With BLYP, we obtain for FeCoZnSi (space group F-43m) (at 3 GPa) an electronic DOS g(E<sub>F</sub>) of 1.316 states/eV per atom, a mean carrier speed at the Fermi energy of 1.998 10⁵ m/s, a spin polarization near E<sub>F</sub> of -69.99 % and a maximum site-projected spin moment of 2.470 μ_B.
Calculations on MnCo<sub>7</sub> (space group Cmm2) (+2% uniaxial strain parallel to [100]) with MACE-MPA-0 (machine-learned potential) yield a mean atomic volume of 11.1 Å³ per atom.
Calculations on Mn<sub>2</sub>OSe (space group R-3m) with DFT-PBEsol yield a maximum site-projected spin moment of 3.972 μ_B.
With SCAN, we obtain for TaW<sub>3</sub>Ag (space group Cm) (pressure: 5 GPa) a DOS near E<sub>F</sub> (about ±0.2 eV) of 0.599 states/eV per atom.
With SevenNet-0 (machine-learned potential), we obtain for LaYO<sub>3</sub> (space group C2/m) (-3% (001) biaxial strain, out-of-plane dimension fixed) an E<sub>strain</sub> of 26.77 meV atom⁻¹ and a mean in-plane stress σ<sub>∥</sub> (positive = tensile) of -9.843 GPa.
Calculations on W<sub>3</sub>MoO<sub>12</sub> (space group Pmm2) with DFT-r2SCAN (remark: doubtful) yield a m<sub>e</sub>* of 0.27 m_e.
Calculations on Co<sub>2</sub>MnNi<sub>3</sub>O<sub>8</sub> (space group R-3m) with PBE+U yield a mean atomic volume of 10.3 Å³ per atom.
With DFT-PBEsol, we obtain for Na<sub>2</sub>CoGaO<sub>4</sub> (space group C2/m) (+1.6% uniaxial strain parallel to [010]) a longest center-to-vertex distance in the Ga coordination polyhedron of 2.019 angstrom and an average transverse strain of -0.356 %.
Calculations on A-type Lu<sub>2</sub>O<sub>3</sub> (+0.75% (0001) biaxial strain) with DFT-PBEsol (remark: without LO-TO splitting) yield a highest phonon wavenumber at q = 0 (without LO–TO splitting) of 522 cm-1. Experiment gives unstrained Lu2O3 (Ia-3) a highest zone-centre phonon of 612 cm⁻¹ (Raman).
Calculations on GeF2 (space group Pnma) (+1.5% biaxial strain in the (001) plane) with MACE-MPA-0+D3(BJ) (machine-learned potential) yield an E<sub>strain</sub> of 0.756 meV atom⁻¹ and a mean in-plane stress σ<sub>∥</sub> (positive = tensile) of 0.453 GPa.
With DFT-PBEsol, we obtain for antiperovskite ZnCNi<sub>3</sub> (+1% (001) biaxial strain) a mean atomic volume of 10.5 Å³ per atom.
With PET-OMat-S (machine-learned potential), we obtain for Nb3MoN4 (space group Pmm2) (+4.5% uniaxial strain along [010], other dimensions held) an E<sub>strain</sub> of 42.10 meV atom⁻¹ and a uniaxial stress σ (positive in tension) of 26.30 GPa.
With PET-OMat-S (machine-learned potential), we obtain for PbGe<sub>3</sub> (space group Cmcm) a Voigt–Reuss–Hill shear modulus of 24.35 GPa, a Hill Young's modulus E<sub>H</sub> of 61.91 GPa, a Poisson's ratio (Voigt–Reuss–Hill average) of 0.271, a longitudinal wave speed c<sub>L</sub> in a polycrystal of 3.541 km s⁻¹, a shear sound speed (polycrystalline) of 1.984 km s⁻¹ and a θ<sub>D</sub> from the mean sound velocity of 215.1 K.
Calculations on AlB<sub>2</sub>N<sub>2</sub>P (space group Cm) (using the GaB<sub>2</sub>N<sub>2</sub>P cell parameters) with DFT-PBEsol yield a hole conductivity effective mass (directional harmonic mean) of 0.498 m_e.
With DFT-PBEsol, we obtain for cristobalite-type BAsO<sub>4</sub> (remark: without LO-TO splitting) a highest phonon wavenumber at q = 0 (without LO–TO splitting) of 941 cm-1.
With HSE06@PBE, we obtain for defect chalcopyrite ZnAl<sub>2</sub>Se<sub>4</sub> (-2% uniaxial strain parallel to [001]) a calculated lowest direct bandgap of 3.002 eV. As measured, ZnAl2Se4 (I-4) has a band gap of 3.52 eV (at 13 K, by optical spectroscopy, on a single crystal).
Calculations on a freestanding sheet of In2SSeTe with DFT-PBEsol yield a DOS near E<sub>F</sub> (about ±0.2 eV) of 0.235 states/eV per atom.
With LAK, we obtain for SrPd2AsBi (space group I4mm) (remark: doubtful: it includes the strain energy of another functional's geometry) an enthalpy of formation of -0.56 eV atom⁻¹.
With DFT-PBEsol, we obtain for SrCaO<sub>2</sub> (space group P-6m2) a static relative permittivity of 14.4.
With DFT (LDA), we obtain for Ba<sub>2</sub>ZrTiO<sub>6</sub> (space group Fm-3m) (remark: doubtful: it includes the strain energy of another functional's geometry) an enthalpy of formation of -3.58 eV atom⁻¹.
With rev-vdW-DF2, we obtain for SnReS<sub>2</sub>Te<sub>2</sub> (space group Pmn2<sub>1</sub>) a DOS near E<sub>F</sub> (about ±0.4 eV) of 0.532 states/eV per atom.
With PW91, we obtain for Ga<sub>4</sub>Sb<sub>3</sub>Bi (space group Cc) (remark: doubtful: it includes the strain energy of another functional's geometry) an enthalpy of formation of -0.09 eV atom⁻¹.
With DFT-PBE, we obtain for LiNbO3 (space group P4/mbm) an enthalpy of formation of -2.51 eV atom⁻¹. When LiNbO3 (rhombohedral, R3c) is measured, the formation enthalpy is -1342 kJ/mol (powder, 298 K, oxide melt solution calorimetry with thermochemical cycle).
With PET-MAD-S 1.6 (machine-learned potential), we obtain for Sn6S3SeTe2 (space group C2/m) a Voigt–Reuss–Hill shear modulus of 20.78 GPa, a Hill Young's modulus E<sub>H</sub> of 52.47 GPa, a Poisson's ratio (Voigt–Reuss–Hill average) of 0.263, a longitudinal wave speed c<sub>L</sub> in a polycrystal of 3.371 km s⁻¹, a shear sound speed (polycrystalline) of 1.913 km s⁻¹ and a θ<sub>D</sub> from the mean sound velocity of 208.9 K.